First-principles data

DD-r2SCANH predicts that Sn substituting for Ge in GeSi6 [R-3m] (1 in 8) has a theoretical maximum gap around the Fermi energy of 1.034 eV and a theoretical HOMO-LUMO gap of 1.034 eV.

BEEF-vdW gives the MgPd5Zn2 (100) surface [I4/mmm, No. 139] (10.2 Å slab) a work function φ of 4.68 eV.

MACE-MPA-0 (machine-learned potential) predicts that the HfTiNbN3 (11-20) surface [P3m1, No. 156] (6.2 Å slab) has a surface energy per unit area of 2.21 J/m².

vdW-DF-C09 gives La2Rh3Ge [P63/mmc, No. 194] a density of electronic states g(E) within roughly 0.4 eV on either side of the Fermi level of 0.660 states/eV per atom.

HSE06 predicts that Pd at the Co position (Pd_Co) in Co2ZrSi2 [I4/mmm, No. 139] (substitution level 1/10) has a density of electronic states g(E) within roughly 0.4 eV on either side of the Fermi level of 0.306 states/eV per atom.

LDA predicts that a neutral vacancy on the S sublattice (V_S) (next to 1 Sn and 2 Ti) in HfTiSnS6 [Cm, No. 8] (27-atom host supercell) has a theoretical HOMO-LUMO gap of 0.000 eV.

r2SCAN+D3(BJ) predicts that a 2D slab of Nb3TeCl7 [P-3m1, No. 164] (1L nanosheet) (remark: doubtful) has an E_vac − E_CBM of 4.70 eV.

PBEsol+D3 gives the HgSbP (11-20) surface [P3m1, No. 156] (9.6 Å slab) an ionization potential (IP) of 4.28 eV.

PBEsol gives YScAlInN4 [Cm, No. 8] an average distance d_avg from Sc to the 6 nearest atoms of 2.231 angstrom and an average distance d_avg from Al to the 6 nearest atoms of 2.154 angstrom.

GAM predicts that the TiNbRu2 (110) surface [P4/mmm, No. 123] (8.6 Å slab) has a work function φ of 4.23 eV.

LDA predicts that neutral In on the Te site (In_Te) (site 2 of 3) in Ba2InTe4 [P21/m, No. 11] (28-atom cell, chemical potentials of the pure elements) (remark: doubtful: it includes the strain energy of another functional's geometry) has a defect formation enthalpy ΔH_f of 1.78 eV.

PBEsol predicts that the TbScGe (001) surface [I4/mmm, No. 139] (7.7 Å slab) has a theoretical energy band gap of 0.00 eV.

LDA predicts that a (0001)-oriented slab of Ta2WCo9 (roughly 12 Å in thickness, a {111} face of the cubic parent, outermost cobalt substituted with iridium) has a theoretical energy band gap of 0.00 eV.

r2SCAN gives Lu at the La position (Lu_La) in LaCN2F [Cmcm, No. 63] (substitution level 1/6) a substitution energy of 0.78 eV.

PBEsol gives a (10-10)-oriented slab of YbAuSb (~8 Å thick, outermost Au replaced by Ag) a work function φ of 4.22 eV.

PBEsol predicts that CaMgGe [Pnma, No. 62] has a V/N of 22.7 Å3/atom.

r2SCAN gives the (100) surface of AlB5N6 [C2] (11.9 Å film) (remark: doubtful: the cell isn't fully relaxed) an ionization potential (IP) of 7.06 eV.

rev-vdW-DF2 gives the neutral F interstitial (F_i) in TaSn2Pt2Se10 [P-3m1, No. 164] (45-atom cell, chemical potentials of the pure elements) (remark: doubtful: it includes the strain energy of another functional's geometry) a defect formation enthalpy ΔH_f of -2.40 eV.

WC gives Sr6Cu5AgZn6 [P-6, No. 174] (remark: doubtful: it includes the strain energy of another functional's geometry) an E_form of -0.05 eV per atom.

HSE06 predicts that CaLaPt4In2 [P-6m2, No. 187] has a density of electronic states g(E) within roughly 0.2 eV on either side of the Fermi level of 0.359 states/eV per atom.

r2SCAN-L predicts that LaYAsSb [R3m] (remark: doubtful: it includes the strain energy of another functional's geometry) has an E_form of -1.55 eV per atom.

LDA gives Ru at the Bi position (Ru_Bi) in rhombohedral Bi2Te3 (substitution level 1/14) (remark: doubtful: it includes the strain energy of another functional's geometry) a substitution energy of 1.06 eV.

PBE0-1/3 gives Cs2Rb2OBr2 [I4/mmm] a theoretical energy band gap of 3.43 eV.

r2SCAN+D3(BJ) gives Ta2Se [P4/nmm, No. 129] a V/N of 18.7 Å3/atom. As measured, Ta2Se (P4/nmm) has a volume of 18.67 Å³/atom (diffraction).

HSE06 predicts that Pd substituting for Ge (site 1 of 2) in ZrTiGe2O8 [Cmm2] (1 in 4) has a theoretical maximum gap around the Fermi energy of 2.556 eV and a theoretical HOMO-LUMO gap of 2.556 eV.

HSE06 predicts that a neutral Zr-on-Au antisite in ZrAuGa2 [P4/mmm] (32-atom cell) has a density of electronic states g(E) within roughly 0.4 eV on either side of the Fermi level of 0.296 states/eV per atom.

PBEsol gives Mg at the Fe position (Mg_Fe) (site 1 of 3) in FeGa [R-3m, No. 166] (substitution level 1/13) a density of electronic states g(E) within roughly 0.4 eV on either side of the Fermi level of 0.710 states/eV per atom, a spin polarization around the Fermi energy of -41.39 %, a total spin moment m_s of the cell of 22.1 μB and a largest local magnetic moment (spin contribution) of 2.085 μB.

PBEsol gives the Cd5ZnSe6 (10-10) surface [P31m, No. 157] (19.1 Å slab) a surface energy per unit area of 0.31 J/m².

HSE06 gives a neutral vacancy on the Zn sublattice (V_Zn) in Fe2ZnAl [P4/mmm, No. 123] (32-atom cell, chemical potentials of the pure elements) (remark: doubtful: it includes the strain energy of another functional's geometry) a defect formation enthalpy ΔH_f of 1.36 eV.

r2SCAN+SOC predicts that the (001) surface of W4Mo3 [C2/m] (15.6 Å film) has a work function φ of 4.06 eV.

PET-OMat-S (machine-learned potential) gives the Ti2In3 (100) surface [P4/m, No. 83] (10.1 Å slab) a surface energy per unit area of 1.04 J/m².

HSE12 gives the V4MoPt5 (110) surface [P4/mmm, No. 123] (7.6 Å slab) a theoretical energy band gap of 0.00 eV.